Computed values

zircon-type BNbO₄(110), 6.6 Å slab by DFT-PBE → valence band maximum below the vacuum level 7.91 eV
AlGa₂In₃P₆(100) (space group C2), 12.0 Å slab by DFT (r2SCAN) → valence band maximum below the vacuum level 5.60 eV
In3GaSe4, sheet by PBEsol+D3 (remark: doubtful) → valence band maximum below the vacuum level 5.86 eV
ordered In₀.₅Ga₀.₅Sb(112̄0) (space group P3m1), 6.8 Å slab by r2SCAN+D4 → valence band maximum below the vacuum level 5.11 eV
wurtzite InN(101̄0) (space group P6₃mc), 12.4 Å slab by rSCAN → valence band maximum below the vacuum level 5.38 eV
Ta₂O₅(010) (space group Cmmm), 6.6 Å slab by DFT-PBE → valence band maximum below the vacuum level 5.61 eV
In₃As₂Sb(112̄0) (space group P3m1), 4.4 Å slab by DFT-PBEsol → valence band maximum below the vacuum level 5.01 eV
o-HfO₂(100) (space group Pca2₁), 5.2 Å slab by DFT-PBEsol → valence band maximum below the vacuum level 7.44 eV
AlGa₂PAs₂(112̄0) (space group P3m1), 6.0 Å slab by DFT-PBE → valence band maximum below the vacuum level 5.26 eV
Al₃In₃P₃Sb₂As(101̄0) (space group P31m), 12.6 Å slab by DFT-PBE → valence band maximum below the vacuum level 4.65 eV
Mg₂AsI(112̄0) (space group R3m), 8.9 Å slab by DFT-PBE → valence band maximum below the vacuum level 5.08 eV
monoclinic ZrO₂(010), 7.9 Å slab by DFT (LDA) → valence band maximum below the vacuum level 4.07 eV
ordered Si₀.₅Ge₀.₂₅Sn₀.₂₅(112̄0) (space group R3m), hydrogen-terminated film, 6.2 Å thick by MS2 → valence band maximum below the vacuum level 5.01 eV
diaspore (HAlO2) (space group Pnma), (010) surface, 5.7 Å film by DFT (r2SCAN) → valence band maximum below the vacuum level 7.53 eV
GeSi3 (space group R3m), (11-20) surface, 11.6 Å film, hydrogen-capped by DFT (r2SCAN) → valence band maximum below the vacuum level 4.70 eV
wurtzite InAs(101̄0) (space group P6₃mc), 3.7 Å slab by DFT-PBEsol → valence band maximum below the vacuum level 5.07 eV; vs experiment: InAs (F-43m): ionisation energy = 5.3 eV (photoemission threshold)
GeS2 (space group P42/nmc), sheet, 4 layers by r2SCAN+D3(BJ) → valence band maximum below the vacuum level 5.91 eV
ordered Mg₀.₂₅Zn₀.₇₅S(112̄0) (space group P3m1), 7.7 Å slab by HSE06@PBE → valence band maximum below the vacuum level 7.05 eV
SnHf₂S₆ (space group C2/m), 2D form, 1-layer-thick film by DFT (LDA) → valence band maximum below the vacuum level 6.74 eV
CaAgAs (space group P63/mmc), (11-20) surface, 4.4 Å film by PBE+D3(BJ) → valence band maximum below the vacuum level 3.73 eV
Pt₃TeSe₅, 2D form by hybrid DFT (HSE06) (remark: doubtful) → valence band maximum below the vacuum level 5.72 eV
rocksalt MgS(001), 5.2 Å slab by HSE06@PBE → valence band maximum below the vacuum level 6.45 eV
Bi₂Te₂S, neutral V_Te center in a sheet, periodic cell with 35 atoms by DFT (r2SCAN) → valence band maximum below the vacuum level 5.37 eV
3R-MoS₂, 2D form, 3 layers thick by DFT (LDA) (remark: doubtful) → valence band maximum below the vacuum level 5.55 eV; vs experiment: MoS2 (2H monolayer, P63/mmc): ionisation energy = 6.02 eV (monolayer, UPS)
MgSiO₃, (100)-oriented film, roughly 12 angstroms thick, using the ordered phase's crystallographic axes by HSEsol → valence band maximum below the vacuum level 9.08 eV
monoclinic GaTe, 2D form, 1-layer-thick film by HSE06@PBE → valence band maximum below the vacuum level 5.31 eV; vs experiment: GaTe (C2/m): ionisation energy = 4.95 eV
MoW₂S₃Se₃ (space group Cm), 2D form, 2 layers thick by PBE+D3(BJ) (remark: doubtful) → valence band maximum below the vacuum level 4.89 eV
SnSiC2 (space group I-42d), (110) surface, 6.7 Å film by DFT-PBE → valence band maximum below the vacuum level 4.99 eV
SnSi (space group Pmma), (100) surface, 4.2 Å film, hydrogen-capped by DFT (LDA) → valence band maximum below the vacuum level 4.99 eV
Hg3O2Cl2 (space group P21/c), (010) surface, 10.6 Å film by PBE+D3 (remark: doubtful: the cells may differ in a second way, such as a distortion that only some of them made, so their differences needn't come from the stated change) → valence band maximum below the vacuum level 6.89 eV
Ni₂TiBaSb₂(112̄0) (space group R3m), 4.3 Å slab by DFT-PBEsol → valence band maximum below the vacuum level 3.54 eV
ordered GaSe₀.₆₂₅S₀.₃₇₅, 2D form by DFT-PBE (remark: doubtful) → valence band maximum below the vacuum level 5.95 eV